First-principles data

EAM (force field) run on Ta2MoCo9 in R3m, -1.6% biaxial strain in the (0001) plane finished: strain energy Es = 7.689 meV/atom, average of the two in-plane principal stresses (tension taken as positive) = -6.537 GPa
PBE run on orthorhombic CoAg in Cmmm, orthorhombic finished: density of electronic states g(E) within roughly 0.2 eV on either side of the Fermi level = 1.113 states/eV per atom, mean carrier speed at the Fermi energy = 3.145 10⁵ m/s, spin polarization near the Fermi level = -74.90 %, maximum site-projected spin moment = 1.838 Bohr magnetons
PBE run on Hf2WTaO8 in Cmmm (remark: doubtful) finished: density of electronic states g(E) within roughly 0.4 eV on either side of the Fermi level = 0.499 states/eV per atom
PBE run on tetragonal ordered Sc0.5Al0.5N in P4/mmm, tetragonal, under 6 GPa finished: atomic volume = 9.9 A^3/atom
PET-MAD-S 1.6+D3(BJ) (machine-learned potential) run on rhombohedral InGa3Al2P6 in R3, rhombohedral finished: GH = 45.48 GPa, Young's modulus E in the Hill approximation = 114.7 GPa, stiffness matrix element C11 = 145.3 GPa, stiffness matrix element C12 = 53.67 GPa, stiffness matrix element C13 = 36.63 GPa, stiffness matrix element C33 = 175.3 GPa
PET-OMat-S (machine-learned potential) run on O3-NaCoO2 in R-3m finished: atomic volume = 9.6 A^3/atom
LDA (VWN) run on orthorhombic EuZnSi in Immm, orthorhombic, under biaxial strain of +1.6% in the (100) plane finished: calculated electronic band gap = 0.00 eV
PBE run on ZnPbF6 in P4/mmm (remark: doubtful: it includes the strain energy of another functional's geometry) finished: ΔHf = -1.88 eV per atom
PBE run on orthorhombic PdPt2Te3 in Cmc2_1, orthorhombic finished: a-axis length = 4.258 Å, length of lattice vector b = 22.24 Å, c lattice constant = 5.679 Å, theoretical density = 10.86 g/cc, mean nearest-neighbour distance = 2.803 Å, smallest first-neighbour distance of palladium = 2.806 Å
HSE06 run on rock-salt NaBr in Fm-3m finished: calculated electronic band gap = 5.29 eV; vs experiment: band gap 7.1 eV
PBE run on tetragonal Sr2ZrNbO6 in P4/mmm, tetragonal finished: density of electronic states g(E) within roughly 0.2 eV on either side of the Fermi level = 0.210 states/eV per atom
PBE run on orthorhombic ZrTaGe2 in Pmm2, orthorhombic, under 5 GPa finished: density of electronic states g(E) within roughly 0.2 eV on either side of the Fermi level = 0.460 states/eV per atom